1. LaPO4 (lanthanum(III) phosphate) in I41/a, tetragonal: r2SCAN cell volume per atom 12.4 Å^3/atom [expt.: LaPO4 (P21/c): volume 12.79 Å³/atom (diffraction)]
2. Sr6SbAs2P in P21/c, monoclinic: HSE06 calculated minimum direct band gap 1.46 eV, calculated fundamental gap including spin–orbit effects 1.40 eV, calculated spin-orbit-corrected direct band-gap energy 1.40 eV
3. SrAg2GaF8 in P2/m: r2SCAN paramagnetic Curie temperature θp 290 K
4. Ni2Pt3Ag in P-3m1, trigonal: r2SCAN ΔEf -0.09 eV per atom
5. Y3IrPt2Zn3 in P-62m: r2SCAN (remark: metallic, and in good metals electrons carry most of the heat) Pugh's ductility index (B/G) 3.17, longitudinal elastic wave velocity (vl) 4.01 km/s, shear wave velocity 1.89 km/s, Debye sound velocity vD 2.13 km/s, Debye temperature θD 236 K, minimum lattice thermal conductivity 0.60 W/(m·K)
6. CaRh2Sn2 in I4/mmm, tetragonal: r2SCAN second-order elastic constant C11 130 GPa, second-order elastic constant C12 76.1 GPa, second-order elastic constant C13 67.8 GPa, second-order elastic constant C33 142 GPa, second-order elastic constant C44 31.2 GPa, second-order elastic constant C66 52.5 GPa
7. FeCoPdPt in I-4m2, tetragonal: r2SCAN N_3d(EF) of Fe in states/(eV·Fe atom) 0.40, N_3d(EF) of Co in states/(eV·Co atom) 0.62, N_4d(EF) of Pd in states/(eV·Pd atom) 0.14, N_5d(EF) of Pt in states/(eV·Pt atom) 0.18
8. La6Rh2IrTe3 in C2/m, monoclinic, Mössbauer signal from 193Ir nuclei: r²SCAN+rVV10 Ir Mössbauer isomer shift with respect to iridium metal 3.72 mm/s